DFT results

crystal & symmetry & case & method & result & expt. \\
\hline
MgBe$_3$Po$_2$Te$_2$ & P3m1, No. 156 & - & an optimally tuned hybrid (PBE-based) & tuned SR EXX fraction 40.6 %; position variance ⟨r²⟩ − ⟨r⟩² of the tuning Wannier function 2.96 Å² & - \\
CaGe$_4$O$_9$ & C2, No. 5 & - & PBEsol ΔSCF, scaled to measurement & estimated lowest 4f→5d absorption energy of Ce³⁺ 3.57 eV & - \\
Y$_6$GeTe$_5$ & P-3m1, No. 164 & (01-14)-oriented surface & RPBE & adsorption energy of atomic hydrogen at the GGA-RPBE level 0.05 eV & - \\
LiBi$_4$S$_7$ & C2/m, No. 12 & - & r2SCAN+rVV10 & ρ$_{calc}$ 6.16 g cm⁻³; energy relative to competing phases 60 meV atom⁻¹; cohesive energy per atom 3.29 eV/atom; D(E$_F$) 0.46 per eV per atom & - \\
Sr$_3$SnS & Pnma, No. 62 & - & an optimally tuned hybrid (PBE-based, with a spin-orbit correction) & calculated lowest direct band gap minus fundamental band gap from the optimally tuned hybrid 0.00 eV & - \\
ZrTiMo$_2$O$_{10}$ & P-1, No. 2 & - & r2SCAN+rVV10 & bulk modulus K 74 GPa & - \\
Li$_7$Zn$_2$P & R3m, No. 160 & (0001)-oriented surface & DFT-PBEsol & surface energy per unit area 0.54 J/m^2 & - \\
Pt6CuPb & Fm-3m & (211) surface & r2SCAN+rVV10 & work function φ 4.69 eV & - \\
Bi3Sb5O12 & I-43m & - & DFT-HSE06 & calculated minimum direct energy gap 3.89 eV & - \\
scheelite-type ScVO$_4$ & I4$_1$/a, No. 88 & - & DFT-HSE06 & calculated minimum direct energy gap 3.98 eV & ScVO4 (I41/amd): optical gap = 3.49 eV (77 K, lowest band of the luminescence excitation spectrum) \\
Lu2ZrO5 & Cmcm & - & DFT-r2SCAN & elastic shear modulus 57 GPa; tensile modulus 154 GPa & - \\
CaSe & R-3m, No. 166 & - & DFT-r2SCAN & ρ$_{calc}$ 3.74 g cm⁻³; energy relative to competing phases 62 meV atom⁻¹; cohesive energy per atom 4.57 eV/atom & CaSe (Fm-3m): cohesive energy = 185 kcal/mol; CaSe (cubic, Fm-3m): density = 3.8 g/cm³ (298 K) \\